ordered Mg<sub>0.5</sub>Cd<sub>0.5</sub>S (100) surface (space group Pna2<sub>1</sub>, No. 33), 3.5 Å film / HSE / calculated minimum vertical band gap 3.857 eV
ordered PbS<sub>0.2</sub>Te<sub>0.8</sub> (110) surface (space group C2/m, No. 12), 8.5 Å film / HSE / calculated minimum vertical band gap 1.397 eV
MgZn<sub>3</sub>SeTe<sub>3</sub> (010) surface (space group Cm, No. 8), 10.7 Å film / r²SCAN / calculated minimum vertical band gap 2.352 eV
CsHgInCl6 (space group P312), (11-20) surface, 10.1 Å film / HISS / calculated minimum vertical band gap 4.941 eV
Cd<sub>3</sub>Zn<sub>3</sub>S<sub>4</sub>Se<sub>2</sub> (100) surface (space group C2, No. 5), 12.1 Å film / HSE / calculated minimum vertical band gap 2.697 eV
ordered Hg<sub>0.5</sub>Zn<sub>0.5</sub>S (010) surface (space group Pna2<sub>1</sub>, No. 33), 15.9 Å film / LDA / calculated minimum vertical band gap 1.022 eV
SrTe (space group P63/mmc), (10-10) surface, 11.9 Å film / GLLB-SC / calculated minimum vertical band gap 3.780 eV; vs lab value: bulk SrTe (Fm-3m): smallest direct gap 3.6 eV (optical spectroscopy)
ZrSe2 (space group Pca21), (100) surface, 13.3 Å film / HSE06@PBE / calculated minimum vertical band gap 1.966 eV; vs lab value: bulk ZrSe2 (P-3m1): smallest direct gap 1.61 eV